- ScInN2 in R-3m: r2SCANh computed band gap 3.01 eV
- B4 ZnO: LDA (remark: without LO-TO splitting) highest zone-center phonon frequency 576 cm⁻¹ [experimental value: highest zone-centre phonon = 551.7 cm⁻¹ (single crystal, 10 K, inelastic neutron scattering)]